First-principles data

When Nb$_{2}$TiMo [Cmm2, #35] is calculated with PBEsol, the Poisson's ratio from the Hill-averaged bulk and shear moduli is 0.390, the aggregate compressional wave velocity V$_{P}$ is 5.326 km/s, the polycrystalline shear wave velocity is 2.264 km/s and the Debye characteristic temperature from elastic data is 298.9 K. Experiment gives Nb2TiMo (alloy, Im-3m) a Debye temperature of 322 K (calorimetric, T^3 term of low-temperature heat capacity).

When CsBaIrH6 [F-43m] is calculated with AK13, the ⟨ε$_{∞}$⟩ is 2.949, the polarization-averaged long-wavelength refractive index is 1.717 and the double refraction (n$_{e}$ − n$_{o}$) is 0.000.

When Cr$_{2}$FeAl [Pmmm, #47] (biaxially strained by -2.4% in the (001) plane) is calculated with r2SCAN, the density of electronic states g(E) within roughly 0.2 eV on either side of the Fermi level is 0.386 states/eV per atom, the average v$_{F}$ is 2.837 10⁵ m/s, the spin polarisation in the vicinity of the Fermi level is -77.48 %, the maximum site-projected spin moment is 2.444 μ_B, the strain energy E$_{s}$ is 35.59 meV/atom and the average in-plane stress (tensile positive) is -9.747 GPa.

When SrHg$_{3}$Ga [I4mm, #107] (ε_[100] = -1.5%, uniaxial) is calculated with PBEsol, the density of electronic states g(E) within roughly 0.2 eV on either side of the Fermi level is 0.418 states/eV per atom, the strain energy E$_{s}$ is 0.675 meV/atom and the uniaxial tensile stress (negative in compression) is -0.682 GPa.

When rocksalt CdS (ε_[001] = +1.5%, uniaxial) is calculated with HSE06, the lowest zone-center optical phonon frequency (negative if imaginary) is 89.71 cm^-1.

We ran r2SCAN on Nb$_{6}$IrPt [Pm$\bar{3}$, #200] and found that its density ρ is 11.44 g cm⁻³, its mean NN distance is 2.642 Å, its cell parameter a is 5.157 Å, its mean bond length at the Pt site for 12-fold coordination is 2.886 Å and its mean bond length at the Ir site for 12-fold coordination is 2.879 Å.

When TaNbRu4Rh2 [P4/mmm] is calculated with PBEsol, the lowest zone-center optical phonon frequency (negative if imaginary) is 117.4 cm^-1, the phonon-induced electrical resistivity parallel to the basal plane at 300 K is 11.77 μΩ·cm, the phonon-induced electrical resistivity in the c direction at 300 K is 12.07 μΩ·cm, the λ$_{e}$-ph is 0.549 and the mean free path of electrons at 300 K is 6.726 nm.

We ran r2SCAN on Mg$_{4}$SnS$_{4}$Te [R3m, #160] (at the lattice parameters of Cd$_{4}$SnS$_{4}$Te) and found that its mean NN distance is 2.736 Å and its average distance from the Mg site to its 6 nearest neighbors is 2.772 Å.

When LaYCu2 [P4/mmm] is calculated with optPBE-vdW, the volume is 22.9 A^3/atom.

When HfIn$_{2}$Al [I$\bar{4}$m2, #119] is calculated with r2SCAN+SOC, the density of electronic states g(E) within roughly 0.2 eV on either side of the Fermi level is 0.310 states/eV per atom and the average v$_{F}$ is 7.151 10⁵ m/s.

We ran rev-vdW-DF2 on Sc$_{2}$S$_{2}$Se [Immm, #71] (remark: doubtful) and found that its directional harmonic mean hole mass ⟨1/m$_{h}$*⟩⁻¹ is 0.321 m₀.

We ran LDA on LiLuPtSn [F$\bar{4}$3m, #216] and found that its elastic tensor component C$_{44}$ is 90.08 GPa, its Poisson's ratio from the Hill-averaged bulk and shear moduli is 0.275, its aggregate compressional wave velocity V$_{P}$ is 4.135 km/s, its polycrystalline shear wave velocity is 2.305 km/s and its Debye characteristic temperature from elastic data is 296.2 K.

When CuInSSe [I2$_{1}$2$_{1}$2$_{1}$, #24] is calculated with vdW-DF3-opt2, the volume is 22.9 A^3/atom.

When IrB [P63/mmc] is calculated with HSEsol, the lowest zone-center optical phonon frequency (negative if imaginary) is 166.8 cm^-1.

We ran PET-OMat-S (machine-learned potential) on In$_{6}$PAs$_{3}$Sb$_{2}$ [P$\bar{4}$m2, #115] and found that its enthalpy of formation is -0.17 eV per atom.

When Mg$_{3}$PtSi$_{3}$Ge$_{2}$ [P$\bar{6}$2m, #189] is calculated with r2SCAN+rVV10, the density of electronic states g(E) within roughly 0.2 eV on either side of the Fermi level is 0.283 states/eV per atom.

When Hf$_{2}$Rh$_{6}$C [Fm$\bar{3}$m, #225] is calculated with HSE06, the calculated band-gap energy is 0.00 eV.

When Ba$_{4}$Cd [I4/m, #87] is calculated with PET-OMat-S (machine-learned potential), the bulk elastic modulus is 11 GPa.

We ran HSE06 on Ca$_{2}$RhNiZn [Imm2, #44] (remark: without LO-TO splitting) and found that its top zone-centre optical mode is 210 cm^-1.

When Ba2CuZnO4 [P4/mmm] is calculated with r2SCAN (remark: without LO-TO splitting), the top zone-centre optical mode is 772 cm^-1.

We ran SCAN on MgLaCu$_{2}$Ge$_{2}$ [P$\bar{3}$m1, #164] (at the lattice parameters of MgLaPd$_{2}$Ge$_{2}$) and found that its density of electronic states g(E) within roughly 0.2 eV on either side of the Fermi level is 0.379 states/eV per atom.

We ran PET-OMAD-S (machine-learned potential) on Sc$_{4}$PbGe$_{3}$ [Cm, #8] and found that its polycrystalline shear wave velocity is 2.759 km/s and its Debye characteristic temperature from elastic data is 336.1 K.

We ran HSE06 on GeTi$_{3}$C$_{3}$Sn [Amm2, #38] (remark: without LO-TO splitting) and found that its top zone-centre optical mode is 627 cm^-1.

We ran EAM (force field) on Ta$_{2}$PtCu$_{3}$ [R$\bar{3}$m, #166] and found that its G$_{VRH}$ is 53.13 GPa, its Young's modulus (Voigt–Reuss–Hill average) is 144.2 GPa, its elastic tensor component C$_{11}$ is 248.1 GPa, its elastic tensor component C$_{12}$ is 143.8 GPa, its elastic tensor component C$_{13}$ is 120.2 GPa and its elastic tensor component C$_{33}$ is 250.9 GPa.